{"formula": "In2Te2BrI", "sg": "Cm, #8", "xc": "rVV10", "formation energy from the elements [eV per atom]": -0.58}
{"formula": "AgHg2InSe2S2", "sg": "Cm, #8", "xc": "HSE06", "formation energy from the elements [eV per atom]": -0.39}
{"formula": "In7NP6", "sg": "R3m, #160", "xc": "MS-B86bl", "remark": "doubtful: it includes the strain energy of another functional's geometry", "formation energy from the elements [eV per atom]": -0.07}
{"formula": "Ta3Nb3CN2", "sg": "P3m1, #156", "xc": "PET-OMAD-S (machine-learned potential)", "formation energy from the elements [eV per atom]": -0.85}
{"formula": "MoW3Ir2Cu2", "sg": "C222", "xc": "r²SCAN", "formation energy from the elements [eV per atom]": 0.13}
{"formula": "Rh2Ga2Sn", "sg": "P-3m1, #164", "xc": "vdW-DF", "formation energy from the elements [eV per atom]": -0.34}
{"formula": "Y2ScGaN4", "sg": "Pmmm, #47", "xc": "HSE06", "formation energy from the elements [eV per atom]": -1.27}
{"formula": "RbKPb2S3", "sg": "Cm", "xc": "r²SCAN", "formation energy from the elements [eV per atom]": -0.93}
{"formula": "PtB", "sg": "P63/mmc, #194", "xc": "rev-vdW-DF2", "formation energy from the elements [eV per atom]": 0.09}
{"formula": "CsIn5Bi2", "sg": "P3m1, #156", "xc": "optB88-vdW", "remark": "doubtful: it includes the strain energy of another functional's geometry", "formation energy from the elements [eV per atom]": -0.06}
{"formula": "Zn2PdNi", "sg": "P4/mmm", "xc": "RPA@r²SCAN", "formation energy from the elements [eV per atom]": -0.43}
{"formula": "CaBeSi2As4", "sg": "I-4, #82", "xc": "r²SCAN+rVV10", "formation energy from the elements [eV per atom]": -0.28}
{"formula": "Y6Pt3AlGa2", "sg": "C2, #5", "xc": "r²SCAN", "formation energy from the elements [eV per atom]": -1.00}
{"formula": "Ba2S3", "sg": "Cmc21, #36", "xc": "r²SCAN", "formation energy from the elements [eV per atom]": -1.89}
{"formula": "PtGe", "sg": "P4/nmm, #129", "xc": "r²SCAN+rVV10", "formation energy from the elements [eV per atom]": -0.39, "observed": "PtGe (Pnma): formation enthalpy = -90.79 kJ/mol (direct synthesis calorimetry)"}
{"formula": "Mg2LuAs2", "sg": "P-3m1", "xc": "r²SCAN", "formation energy from the elements [eV per atom]": -0.95}
{"formula": "LiCa2BiO", "sg": "P4/mmm, #123", "xc": "HSE06", "formation energy from the elements [eV per atom]": -1.71}
{"formula": "Sr2As2O2S3", "sg": "C2/m", "xc": "HSE06", "formation energy from the elements [eV per atom]": -1.50}
{"formula": "TlIn3H4Se4", "sg": "P1, #1", "xc": "HSE06+D3(BJ)", "formation energy from the elements [eV per atom]": -0.30}
{"formula": "Al4AsSb3", "sg": "P3m1, #156", "xc": "LDA", "formation energy from the elements [eV per atom]": -0.24}
{"formula": "LaLuCo2Si2", "sg": "Imma, #74", "xc": "r²SCAN", "formation energy from the elements [eV per atom]": -0.66}
{"formula": "TiTaNb2C2", "sg": "P3m1, #156", "xc": "WC", "remark": "doubtful: it includes the strain energy of another functional's geometry", "formation energy from the elements [eV per atom]": -0.59}
{"formula": "Li3Sr3P2Sb", "sg": "P-62m, #189", "xc": "vdW-DF2", "formation energy from the elements [eV per atom]": -1.10}
{"formula": "chalcopyrite CdSiAs2", "sg": "I-42d", "xc": "LDA", "remark": "doubtful: it includes the strain energy of another functional's geometry", "formation energy from the elements [eV per atom]": -0.09, "observed": "formation enthalpy = -0.193 eV/atom"}
{"formula": "Cd6HfO8", "sg": "Fm-3m, #225", "xc": "MACE-MPA-0 (machine-learned potential)", "formation energy from the elements [eV per atom]": -1.62}
{"formula": "K2NaLiCu4Se4", "sg": "C2/m", "xc": "HSE06", "formation energy from the elements [eV per atom]": -0.80}
{"formula": "LiCu2BiS4", "sg": "I-42m, #121", "xc": "LDA", "remark": "doubtful: it includes the strain energy of another functional's geometry", "formation energy from the elements [eV per atom]": -0.47}
{"formula": "ZrRhPdCu", "sg": "Pmmm", "xc": "HSE06", "remark": "doubtful: it includes the strain energy of another functional's geometry", "formation energy from the elements [eV per atom]": -0.78}
{"formula": "TaNbAs2", "sg": "Imm2, #44", "xc": "GGA-PBEsol", "formation energy from the elements [eV per atom]": -0.68}
{"formula": "MoTa2VC2", "sg": "Pm, #6", "xc": "rev-vdW-DF2", "remark": "doubtful: it includes the strain energy of another functional's geometry", "formation energy from the elements [eV per atom]": -0.49}
{"formula": "Lu4Te3S3", "sg": "Pm", "xc": "HSE06", "formation energy from the elements [eV per atom]": -1.85}
{"formula": "In2Ga3P2As3", "sg": "Imm2, #44", "xc": "r²SCAN", "formation energy from the elements [eV per atom]": -0.41}